First-principles data

DFT-r2SCAN predicts that LiInOTe (Pmm2) (under biaxial strain of -2.25% in the (001) plane) (remark: doubtful: it relaxed to a cell whose proportions differ from the given one's by over 8%; without LO-TO splitting) has a highest optical phonon frequency at Γ of 441 cm^-1.
DFT-PBEsol predicts that BVO4 (Cmmm) (remark: without LO-TO splitting) has a highest optical phonon frequency at Γ of 907 cm^-1.
DFT-PBEsol gives TiC (Fm-3m) (fixed HfC cell) (remark: without LO-TO splitting) a highest optical phonon frequency at Γ of 326 cm^-1.
Experimentally, unstrained ZnGeN2 (Pna21) has a highest zone-centre phonon of 785.9 cm⁻¹ (single crystal, polarized micro-Raman). DFT (LDA) predicts that ZnGeN2 (P3m1) (on the lattice of ZnSiN2) (remark: without LO-TO splitting) has a highest optical phonon frequency at Γ of 866 cm^-1.